Task: estimate the r2SCAN+rVV10 result for Sc3GeS2 in Immm.
Answer: B_0 97 GPa

Q: What does DFT-r2SCAN give for TiNi3Al2 in P-3m1?
A: The B_0 is 179 GPa.

Task: estimate the DFT-r2SCAN result for harmunite (CaFe2O4).
Answer: B_0 178 GPa
Experimentally, it has a bulk modulus of 181 GPa (synchrotron powder diffraction in a diamond anvil cell).

Task: estimate the DFT-r2SCAN result for Ce2Co2Ge2C in C2/m.
Answer: B_0 84 GPa

Task: estimate the r2SCAN+rVV10 result for Ba3Si2B6O16 in P-1.
Answer: B_0 92 GPa

Q: What does r2SCAN+U give for Mg3FeO4 (magnesium iron oxide) in C2/m?
A: The B_0 is 161 GPa.
As measured, Mg3FeO4 (alloy, Fm-3m) has a bulk modulus of 162 GPa (X-ray diffraction in a diamond anvil cell at 300 K).

Task: estimate the DFT-r2SCAN result for YIr2P (yttrium iridium phosphide) in I41/amd.
Answer: B_0 199 GPa

Q: What does r2SCAN+rVV10 give for KNi3S3 (potassium nickel sulfide) in P63/m?
A: The B_0 is 40 GPa.

Q: What does DFT-r2SCAN give for Y2HfN3 (yttrium hafnium nitride) in P-3m1?
A: The B_0 is 204 GPa.

Task: estimate the r2SCAN+U result for Cu6MoO8 (copper molybdenum oxide) in R-3.
Answer: B_0 158 GPa

Q: What does DFT-r2SCAN give for intermetallic Hf2NbIn in Cmcm?
A: The B_0 is 122 GPa.

Task: estimate the r2SCAN+U result for CaNiAs2O7 in P-1.
Answer: B_0 85 GPa